Q: What does r²SCAN give for a neutral germanium antisite on the copper site (Ge(Cu)) in SrCuGe [P6_3/mmc] (24 atoms per supercell)?
A: The DOS within ~0.4 eV of EF is 0.398 states/eV per atom.

Q: What does PBEsol give for In substituting for Au in Y5Au2Sb [I4/mcm] (1 in 8)?
A: The DOS within ~0.4 eV of EF is 0.867 states/eV per atom.

Q: What does PBEsol give for K2Li4LuScSb4 [C2/m]?
A: The mean Lu–neighbor distance (12 nearest neighbors) is 3.114 Å and the mean Sc–neighbor distance (12 nearest neighbors) is 3.091 Å.

Task: estimate the LDA result for the SrW2O6(010) surface [C2/m] (4.4 Å thick layer).
Answer: ionization potential 6.64 eV

Task: estimate the r²SCAN result for the YSc5S6(010) surface [C2/m] (11.0 Å thick layer) (remark: doubtful).
Answer: DOS within ~0.2 eV of EF 0.424 states/eV per atom

Q: What does PBEsol give for MgMnAu14 [P4/mmm]?
A: The DOS within ~0.4 eV of EF is 0.349 states/eV per atom, the spin polarization ratio near the Fermi energy is -16.76 % and the largest atomic spin magnetic moment is 4.194 Bohr magnetons.

Q: What does PBEsol give for a phosphorus atom occupying a selenium lattice site (P(Se)) (4-fold site) in Sr2SnSe4 [Ama2] (substituted fraction x = 1/16)?
A: The total spin moment ms of the cell is 1 Bohr magnetons and the largest atomic spin magnetic moment is 0.251 Bohr magnetons.

Q: What does PBEsol give for a tantalum atom occupying a silver lattice site (Ta(Ag)) in chalcopyrite silver aluminum diselenide (substituted fraction x = 1/10)?
A: The computed largest energy gap near the Fermi level is 0.998 eV and the computed energy separation between the highest filled and lowest empty states is 0.000 eV.
Experimentally, undoped AgAlSe2 (chalcopyrite, I-42d) has a band gap of 2.55 eV.

Task: estimate the r2SCAN+SOC result for the (010) facet of ZnMoO4 (zinc molybdenum oxide) [P2_1/c] (10.2 Å thick layer) (remark: doubtful: it includes the strain energy of another functional's geometry).
Answer: specific surface energy 0.28 J/m2

Q: What does LDA give for the AgAu3Sn(110) surface [C2/c] (9.1 Å thick layer)?
A: The work function is 4.94 eV.

Q: What does PBEsol give for BaYSb [I4/mmm]?
A: The DOS within ~0.4 eV of EF is 1.185 states/eV per atom.

Q: What does PBEsol give for a neutral vacancy on the gallium sublattice (V(Ga)) in Rh5Ga2Ge [Pbam] (32 atoms per supercell)?
A: The DOS within ~0.4 eV of EF is 0.681 states/eV per atom.

Q: What does PBEsol+D3 give for an arsenic atom occupying a selenium lattice site (As(Se)) (site 2 of 3) in Cs2La2SSe3 [P3m1] (doped with 8.33% arsenic)?
A: The total spin moment ms of the cell is 1 Bohr magnetons and the largest atomic spin magnetic moment is 0.640 Bohr magnetons.

Q: What does LDA give for Ca3N2 (tricalcium dinitride) [P-3m1]?
A: The atomic volume is 16.5 Å3/atom.

Q: What does optB86b-vdW give for the CaBiO2I(100) surface [I4mm] (8.0 Å thick layer)?
A: The ionization potential is 5.40 eV.

Q: What does PBEsol give for a neutral vacancy on the indium sublattice (V(In)) (site 1 of 2) in ordered Zr3In0.75Ga0.25 [P4/mmm] (32 atoms per supercell)?
A: The DOS within ~0.4 eV of EF is 0.979 states/eV per atom.

Q: What does N12-SX give for the (11-20) surface of BaSrPdGa [R3m] (8.9 Å film)?
A: The DOS within ~0.2 eV of EF is 0.654 states/eV per atom.

Task: estimate the r²SCAN result for CsKAcBiTe4 [P2/m].
Answer: direction-averaged hole mass mh (harmonic mean) 0.565 mₑ, G_Hill 13.44 GPa, Hill-averaged Young's modulus 34.27 GPa, K2AcBiTe4–Cs2AcBiTe4 mixing energy (P2/m endmembers as reference) 25.98 meV per atom, Voigt-Reuss-Hill Poisson ratio ν_VRH 0.275 and longitudinal acoustic velocity (polycrystalline average) 2.824 km/s

Task: estimate the PBEsol result for Fe3Nb3SO11 [P1] (close pair) (remark: not the ground state; doubtful: the cells may differ in a second way, such as a distortion that only some of them made, so their differences needn't come from the stated change).
Answer: E_int of the pair (< 0 for attraction) -0.595 eV

Q: What does PBEsol give for AgCuIn2Se4 [I-42m]?
A: The formation energy is -0.38 eV per atom.

Q: What does BEEF-vdW give for ordered Mg0.75Zn0.25Ga [P-1]?
A: The DOS within ~0.4 eV of EF is 0.362 states/eV per atom.

Q: What does PBEsol give for ScNbO4 (scandium orthoniobate) [Pnc2]?
A: The computed largest energy gap near the Fermi level is 3.333 eV and the computed energy separation between the highest filled and lowest empty states is 3.333 eV.
When ScNbO4 (monoclinic wolframite-type, P2/c) is measured, the band gap is 4.8 eV (powder, UV-vis diffuse reflectance).

Task: estimate the r2SCAN+D3(BJ) result for ZrSnSe4 [P2/c].
Answer: formation energy -0.95 eV per atom

Q: What does r²SCAN give for Ga substituting for Hg in CdHg2Te3 [F222] (1 in 10)?
A: The DOS within ~0.4 eV of EF is 0.355 states/eV per atom.

Q: What does r²SCAN give for a copper atom occupying a palladium lattice site (Cu(Pd)) (site 1 of 3) in Sr2Pd4ZnP3 [P-4m2] (substituted fraction x = 1/16)?
A: The DOS within ~0.4 eV of EF is 0.434 states/eV per atom.

Task: estimate the optPBE-vdW result for the Rh5Pd(110) surface [P4/mmm] (3.8 Å thick layer).
Answer: DOS within ~0.2 eV of EF 2.330 states/eV per atom

Q: What does r²SCAN give for the Ag2S3(100) surface [Fdd2] (12.0 Å thick layer)?
A: The specific surface energy is 0.46 J/m2.

Q: What does r2SCAN+D3(BJ) give for a two-dimensional (2D) nanosheet of Bi5SbS2Te7 [Cm] (1-layer-thick film)?
A: The me* is 0.18 mₑ.

Task: estimate the r²SCAN result for the MgSc2Sn2(100) surface [P4/mbm] (3.7 Å thick layer).
Answer: DOS within ~0.2 eV of EF 1.208 states/eV per atom

Task: estimate the HSE06 result for the Ga2Ti2O7(010) surface [P2_1/c] (14.7 Å thick layer).
Answer: specific surface energy 0.92 J/m2

Task: estimate the r²SCAN result for a gallium atom occupying a tin lattice site (Ga(Sn)) in Sc6PtSn2 [P31m] (substituted fraction x = 1/12).
Answer: lattice constant a 8.013 Å, cell length c 3.632 Å, average distance from the dopant site to its 9 nearest neighbors 3.017 Å and ΔV_atom/V_atom -0.549 %

Q: What does r²SCAN give for an indium atom occupying a vanadium lattice site (In(V)) in rhombohedral vanadium trioxide (substituted fraction x = 1/16)?
A: The DOS within ~0.4 eV of EF is 0.433 states/eV per atom, the spin polarization ratio near the Fermi energy is 99.41 %, the total spin moment ms of the cell is 30 Bohr magnetons and the largest atomic spin magnetic moment is 1.704 Bohr magnetons.